| formula | space group | case | experiment | theory | remark | result |
|---|---|---|---|---|---|---|
| 2H-AlP | - | carriers: electrons | - | a thermal average over PBEsol's bands (fitted to HSE06's) | - | electrons' conductivity mass on HSE06's bands 0.324 mₑ |
| ScFeRh2 | P4/mmm | - | - | phonons alone in PBEsol, with the spins held in order, at 300 K | - | phonon-limited resistivity at 300 K 26.02 μΩ cm; phonon-limited mean free path of electrons at 300 K 7.7 nm |
| tetragonal Be2SeTe | No. 122 | - | - | r2SCAN+rVV10 | - | density 4.75 g/cm³; energy above competing phases 27 meV/atom; cohesive energy 3.92 eV/atom |
| orthorhombic Cs2O6SeW(012) surface | No. 62 | - | - | DFT (r2SCAN) | - | surface energy 0.32 J/m2 |
| wollastonite (CaSiO3) | P-1 | - | CaSiO3 (perovskite, Pm-3m): bulk modulus 232 GPa (298 K, isothermal) | DFT (r2SCAN) | - | bulk modulus 103 GPa |
| tetragonal CSe2 | No. 122 | temperature: 300 | - | hybrid DFT (HSE06) | - | lattice thermal conductivity in its best direction at 300 K by the Boltzmann equation in HSE06 12.71 W/(m K); mean lattice thermal conductivity with one isotope of each element at 300 K by the Boltzmann equation in HSE06 12.02 W/(m K); share of the heat-carrying phonons' scattering that is by four-phonon collisions at 300 K by the Boltzmann equation in HSE06 4.0 %; free path beyond which half of the heat is carried at 300 K by the Boltzmann equation in HSE06 60.1 nm; lattice thermal conductivity along a at 300 K by the Boltzmann equation in HSE06 10.74 W/(m K); lattice thermal conductivity along b at 300 K by the Boltzmann equation in HSE06 10.74 W/(m K) |
| orthorhombic O8Se2TeTi | No. 39 | - | - | r2SCAN+rVV10 | - | density 5.21 g/cm³; cohesive energy 4.34 eV/atom |
| orthorhombic PdPtSe2(011) surface | No. 47 | - | - | DFT (r2SCAN) | - | surface energy 0.52 J/m2 |
| tetragonal AgAsGa2S2 | No. 115 | - | - | HSE06 with spin-orbit coupling | - | share of Rashba's pattern in the conduction edge's spins in HSE06 0.00 %; share of the conduction edge's spins on one axis in HSE06 50 %; overall share of the conduction edge's spins on one axis in HSE06 50 %; valley splitting of the valence edge in HSE06 0.000 meV; excess of the least direct gap over the band gap with spin-orbit coupling in HSE06 0.00 eV |
| Au3Cr7O12 | P63/mcm | - | - | hybrid DFT (HSE06) | - | formation energy -1.83 eV/atom |
| hexagonal Ba4Ga5Zn3(11-28) surface | No. 187 | - | - | DFT (r2SCAN) | - | surface energy 0.69 J/m2 |
| Zn3AlPS3 | Amm2 | (001) surface | - | DFT (r2SCAN) | may be polar | surface energy 0.91 J/m2 |
| orthorhombic B4Mo(110) surface | No. 71 | - | - | DFT (r2SCAN) | - | surface energy 2.05 J/m2 |
| hexagonal BO3Rh(0001) surface | No. 182 | - | - | DFT (r2SCAN) | may be polar | surface energy 2.82 J/m2 |
| hafnon (HfO4Si) | - | temperature: 300 | thermal conductivity 11 W/(m K) (polycrystal, 295 K) | Boltzmann equation in r2SCAN | - | mean lattice thermal conductivity in r2SCAN at 300 K 19.7 W/(m K); lattice thermal conductivity in its worst direction at 300 K by the Boltzmann equation in r2SCAN 18.76 W/(m K); ratio of the best direction's lattice thermal conductivity to the worst's at 300 K by the Boltzmann equation in r2SCAN 1.15; mean width of the phonons, as a share of their frequency, at 300 K by the Boltzmann equation in r2SCAN 1.00 %; share of the lattice thermal conductivity that is tunnelling between modes at 300 K by the Boltzmann equation in r2SCAN 1.67 % |
| α-B2Mo | - | - | volume 8.27 Å³/atom (diffraction) | DFT (r2SCAN) | - | volume 8.7 Å³/atom |
| cubic Ba2O12Si3Te2 | No. 198 | - | - | DD-r2SCANH with spin-orbit coupling | - | excess of the least direct gap over the band gap by DD-r2SCANH 0.00 eV |
| tetragonal CdCu2O4Si | No. 121 | - | - | DFT (r2SCAN) | - | magnetic moment 0.00 μB/atom |
| Ni3PdCd2Ga2 | P4/mmm | spin-orbit: if heavy | - | anisotropic Eliashberg theory in r2SCAN | - | superconducting temperature by anisotropic Eliashberg theory in r2SCAN, with any correction for spin-orbit coupling 0.4 K |
| orthorhombic Al2LiPS2 | No. 58 | - | - | DFT (r2SCAN) | - | electronic permittivity by r2SCAN 4.85 |
| orthorhombic CdKRbSn | No. 59 | - | - | DFT (r2SCAN) | - | shear modulus 8 GPa; Young's modulus 20 GPa |
| hexagonal GaIn7Se8 | No. 186 | - | - | DFT (r2SCAN) | - | formation energy -0.68 eV/atom |
| tetragonal AgCu4O8Y | No. 82 | - | - | DFT (r2SCAN) | - | bulk modulus 147 GPa |
| orthorhombic BaGeO2 | No. 63 | - | - | DFT (r2SCAN) | - | formation energy -2.28 eV/atom |
| monoclinic Cu3GaHgSiTe8Zn2 | No. 3 | - | - | hybrid DFT (HSE06) | - | calculated band gap 1.11 eV |
| orthorhombic O12Si5Zn2(100) surface | No. 19 | - | - | DFT (r2SCAN) | - | ionization potential 6.71 eV |
| monoclinic GeP2Pt2S(100) surface | No. 7 | - | - | DFT (r2SCAN) | may be polar | surface energy 1.16 J/m2 |
| orthorhombic AlS3Y | No. 40 | - | - | r2SCAN+rVV10 | - | density 2.78 g/cm³; energy above competing phases 65 meV/atom; cohesive energy 5.26 eV/atom |
| cubic CLaRu3(111) surface | No. 221 | - | - | r2SCAN+rVV10 | - | work function 3.70 eV |
| trigonal Mo2O8Zr | No. 163 | - | bulk modulus 17 GPa (α) | r2SCAN+rVV10 | - | bulk modulus 35 GPa |
| tetragonal Al3Mn4Si5 | No. 99 | - | - | DFT (r2SCAN) | - | density 5.17 g/cm³; energy above competing phases 46 meV/atom; cohesive energy 4.17 eV/atom; states at Fermi level 0.19 per eV per atom |
| ScTiB4 | Pmmm | (011) surface | - | DFT (r2SCAN) | - | surface energy 3.33 J/m2 |